When rhombohedral CsGeCl₃ (space group R3m, #160) is calculated with PET-OMat-S (machine-learned potential), the formation energy is -1.53 eV atom⁻¹.
When zinc at the silicon position (site 3 of 5) in ordered WGe₀.₂₅Si₁.₇₅ (space group Amm2, #38) (1 out of 14) is calculated with PBE, the substitution energy E_sub is 0.86 eV.
We ran PBEsol on 2H-MnBaO₃ (space group P6₃/mmc, #194) and found that its density is 5.939 g/cm³, its mean NN distance is 2.086 Å, its unit-cell parameter a is 5.655 Å, its cell parameter along the c axis is 4.850 Å and its average distance from Mn to its 6 nearest neighbors is 1.899 Å. When it is measured, a = 5.7, c = 4.8 Å (BaNiO3 type, low-temperature form). When MnBaO3 (β, hexagonal, P63/mmc) is measured, the density is 6.07 g/cm³ (pycnometry).
When indium at the silicon position in ordered Sn₁.₅Ge₀.₅SiN₄ (space group C2, #5) (1 out of 4) is calculated with PBEsol (remark: doubtful), the total magnetization of the cell is 1 Bohr magnetons and the largest on-site spin moment is 0.094 Bohr magnetons.
When a freestanding sheet of BiNaCl₄ (space group C2/m, #12) (1-layer) is calculated with PET-OMAD-S+D3(BJ) (machine-learned potential), the cleaving energy is 0.26 J/m^2.
We ran PBE on cadmium at the gallium position in AlGaO₃ (space group R3̄, #148) (1 out of 8) (remark: doubtful: a missing or small moment may come from starting with too little spin, or none) and found that its total magnetization of the cell is 0.000 Bohr magnetons and its largest on-site spin moment is 0.000 Bohr magnetons.
When the ordered Ga₀.₅Al₀.₅P (112̄0) surface (space group P3m1, #156) (7.8 Å thick) is calculated with LDA, the valence band maximum below the vacuum level is 5.85 eV.
We ran r2SCAN on PdKCsBr₄ (space group Pmmm, #47) and found that its formation energy is -1.47 eV atom⁻¹.
When As substituting for P (next to 4 In) in In2AlP3 (space group P3m1) (1 in 12) is calculated with PET-MAD-S 1.6 (machine-learned potential), the substitution energy E_sub is 0.09 eV.
We ran r2SCAN+D3(BJ) on ordered Sn₀.₅Ge₀.₅Bi₂Te₄ (space group Cm, #8) and found that its unit-cell parameter a is 28.55 Å, its lattice constant b is 4.360 Å, its cell parameter along the c axis is 7.556 Å, its density is 7.260 g/cm³, its mean NN distance is 3.022 Å and its β angle of the conventional unit cell is 95.08 °.
When Sn₈Ge₄PbSi₃ (space group P3m1, #156) is calculated with r2SCAN, the formation energy is 0.19 eV atom⁻¹.
We ran PBEsol on Li₂GeO₃ (space group Cmc2₁, #36) and found that its calculated lowest direct bandgap is 3.791 eV. When it is measured, the optical gap is 6.0 eV.